DFT results

Q: What does LAK give for Pt?
A: The cell volume per atom is 16.1 Å^3/atom.
Experiment gives it a volume of 15.09 Å³/atom (diffraction).

Q: What does PBE give for Hf2ZrTiO8 [Pmm2] (+2% biaxial strain in the (001) plane)?
A: The cell volume per atom is 20.2 Å^3/atom.